Computed values

Compound	Space group	Theory	Volume per atom [Å3/atom]	experimental value
Hf2Ti3Ge4	P21/c	r2SCAN meta-GGA	17	-
vanadium monoxide (VO)	P4/nmm	DFT (PBEsol)	9	VO (Fm-3m): volume 8.74 Å³/atom (diffraction)